{"formula": "V₄Ba₇KO₁₆TeI", "sg": "Cm, No. 8", "xc": "DFT-r2SCAN", "energy above the convex hull of competing phases [meV per atom]": 66}
{"formula": "hafnium niobium molybdenum nitride (HfNbMoN₃)", "sg": "R3, No. 146", "case": "(011̄2)-oriented surface", "xc": "DFT-r2SCAN", "surface energy per unit area [J/m^2]": 3.0}
{"formula": "intermetallic LiZrPd", "sg": "P4/nmm, No. 129", "xc": "a learned potential, on a structure that the potential relaxed and DFT didn't", "MLIP-relaxed volume (no DFT relaxation) [A^3/atom]": 17.08, "formation energy from a machine-learning potential on its own relaxed structure without DFT relaxation [eV/atom]": -0.460, "MLIP energy above competing phases (MLIP-relaxed structure, no DFT relaxation) [meV per atom]": -4}
{"formula": "tantalum tungsten molybdenum oxide (Ta₂WMo₂O₁₄)", "sg": "Pmn2₁, No. 31", "case": "(010)-oriented surface", "xc": "band alignment in G0W0 (on r²SCAN's bands)", "quasiparticle ionisation energy (IE) from G_0W_0 [eV]": 8.96, "one-shot GW electron affinity at the most stable facet [eV]": 5.69}
{"formula": "Cu2O", "sg": "C2/m", "xc": "r²SCAN+U+rVV10", "mean atomic volume [A^3/atom]": 13, "expt.": "Cu2O (Pn-3m): volume = 12.96 Å³/atom (diffraction)"}
{"formula": "Ag₂Sm₃Ba₂NaO₁₀", "sg": "Amm2, No. 38", "xc": "the study of doping limits (r²SCAN, against HSE06's band edges)", "p-type doping limit above the VBM [eV]": 0.95}
{"formula": "yttrium metaborate", "sg": "P6₃/mmc, No. 194", "xc": "DFT-r2SCAN", "G [GPa]": 17, "tensile modulus [GPa]": 48}
{"formula": "La12MgSi5", "sg": "Immm", "xc": "DFT-r2SCAN", "remark": "the magnetic order is undecided", "max. atomic moment [μ_B]": 0.10, "saturation magnetic polarisation Js [T]": 0.04, "Fermi-level spin polarization magnitude [%]": 2}